Calculated properties

crystal & symmetry & case & expt. & functional & remark & result \\
\hline
SrGeN$_{2}$ & I-42d & - & - & r²SCAN & - & E$_{form}$ -0.7 eV/atom \\
CoB$_{2}$O$_{4}$ & I-4 & double counting: following, kelvin: 600 & - & PBEsol+DMFT at 600 K, paramagnetic & - & DMFT band gap in the paramagnetic phase 5.7 eV; max. long-lived local moment m$_{z}$ (DMFT, PM phase) 2.9 μB; largest DMFT instantaneous local moment m$_{inst}$ along the spin quantisation axis 2.90 μB \\
Rb$_{2}$UO$_{4}$ & I4/mmm & - & - & r2SCAN+rVV10 & - & D$_{calc}$ 6.02 g/cm3; energy above the convex hull of competing phases -97 meV atom⁻¹; cohesive energy (E$_{coh}$) 5.60 eV/atom \\
CuAcOS & P4/nmm & - & - & HSE06 & - & computed band gap E$_{g}$ 2.8 eV \\
CuSbS2 & C2/c & no spin & CuSbS2 (Pnma): formation enthalpy = -119 kJ/mol (298 K, EMF) & r²SCAN & - & E$_{form}$ -0.3 eV/atom \\
K$_{2}$PtAs$_{2}$ & Pnma & - & - & r²SCAN & - & net magnetization 0.0 μ_B/atom \\
MnCrCl$_{4}$ & P2$_{1}$2$_{1}$2 & - & - & r2SCAN+U & - & mean atomic volume 23 Å³ per atom \\
full-Heusler Fe$_{2}$MnGe & - & - & - & PBE & - & D$_{calc}$ 8.59 g/cm3; energy above the convex hull of competing phases -10 meV atom⁻¹; cohesive energy (E$_{coh}$) 4.47 eV/atom; total DOS at the Fermi energy 0.75 per eV per atom \\
pyrargyrite (Ag3SbS3) & R3c & - & formation enthalpy = -141 kJ/mol (298 K, EMF) & r2SCAN+rVV10 & - & E$_{form}$ -0.1 eV/atom \\
Ba2SnAs2S6 & P-3 & - & - & r²SCAN & - & D$_{calc}$ 3.96 g/cm3; energy above the convex hull of competing phases 58 meV atom⁻¹; cohesive energy (E$_{coh}$) 3.89 eV/atom \\
TlCl2 & I41/a & - & - & r2SCAN+rVV10 & - & mean atomic volume 31 Å³ per atom \\
Mg$_{3}$ZnS$_{4}$ & Cmmm & - & - & HSE06 & - & computed lowest direct bandgap 2.57 eV \\
LuPtI & R-3m & - & - & HSE06 & - & computed lowest direct bandgap 1.02 eV \\
LuThTaO$_{6}$ & Cm & - & - & r2SCANh & - & net magnetization 0.0 μ_B/atom \\
InI3 & P21/c & - & optical gap = 2.71 eV (from a Tauc plot for indirect transitions, at an unstated temperature, by diffuse reflectance, on a powder) & HSE06 & - & computed band gap E$_{g}$ 3.1 eV \\
SnWO$_{4}$ & C2/c & - & - & r²SCAN & - & D$_{calc}$ 6.82 g/cm3; energy above the convex hull of competing phases 74 meV atom⁻¹; cohesive energy (E$_{coh}$) 5.71 eV/atom \\
SiCl & P-3m1 & - & - & r2SCAN+rVV10 & - & D$_{calc}$ 2.10 g/cm3; energy above the convex hull of competing phases 115 meV atom⁻¹; cohesive energy (E$_{coh}$) 3.89 eV/atom \\
BiKP2S6 & P21 & - & - & r2SCAN+rVV10 & - & net magnetization 0.0 μ_B/atom \\
Mg$_{2}$NiGa & F-43m & - & - & PBE & - & E$_{form}$ -0.1 eV/atom \\
CrO2 & I-42d & - & CrO2 (P42/mnm): volume = 9.50 Å³/atom (diffraction) & r²SCAN & - & mean atomic volume 17 Å³ per atom \\
Tc$_{2}$FeBe$_{3}$ & P6$_{3}$/mmc & - & - & r²SCAN & - & maximum local magnetic moment 2.12 μB; J$_{s}$ 0.00 T; spin polarization ratio at the Fermi energy (absolute value) 0.0 %; energy change from FM to the most stable non-FM ordering -166 meV per magnetic atom \\
CsNbCl$_{6}$ & P6$_{3}$mc & - & - & PBE & - & E$_{form}$ -1.6 eV/atom \\
Rb$_{2}$PtF$_{6}$ & P-3m1 & - & - & r2SCAN+rVV10 & - & mean atomic volume 16 Å³ per atom \\
HfNbIr$_{2}$Si$_{2}$ & P2$_{1}$/m & - & - & r²SCAN & - & mean atomic volume 15 Å³ per atom \\
CsPrTe2 & R-3m & - & - & PBE & 4f levels left out & computed band gap E$_{g}$ 0.2 eV \\
FrRbAl$_{2}$F$_{8}$ & P4/mmm & - & - & r²SCAN & - & D$_{calc}$ 4.76 g/cm3; energy above the convex hull of competing phases 52 meV atom⁻¹ \\
Sr$_{4}$Fe$_{3}$ZrO$_{12}$ & P4/mbm & - & - & r2SCAN+U & - & D$_{calc}$ 5.53 g/cm3; energy above the convex hull of competing phases 17 meV atom⁻¹; total DOS at the Fermi energy 0.09 per eV per atom \\
KNaNi$_{2}$O$_{4}$ & C2/m & - & - & r2SCAN+U & - & maximum local magnetic moment 1.01 μB; J$_{s}$ 0.00 T; energy change from FM to the most stable non-FM ordering -5 meV per magnetic atom \\
TiTaC$_{2}$ & R-3m & - & - & r²SCAN & - & E$_{form}$ -0.9 eV/atom \\
Cd$_{4}$Ga$_{3}$Al$_{5}$S$_{16}$ & I-4 & - & - & r2SCANh & - & E$_{form}$ -1.1 eV/atom \\
Sc3RhPt2Sn3 & P-62m & - & - & PBE & - & E$_{form}$ -1.0 eV/atom \\
LiBeSbO$_{4}$ & Imma & - & - & r²SCAN & - & computed lowest direct bandgap 2.42 eV \\